{"formula": "ordered Ga₀.₅Al₀.₅P", "sg": "P-4m2, no. 115", "case": "(100)-oriented surface, 9.6 Å film", "xc": "PET-OMat-S+D3(BJ) (machine-learned potential)", "γ_surf [J m⁻²]": 1.10}
{"formula": "PbBr₂", "sg": "P6₃mc, no. 186", "observed": "PbBr2 (Pnma): band gap 4.1 eV (8 K, two-photon excitation spectroscopy)", "xc": "HSE03", "calculated energy gap [eV]": 3.13}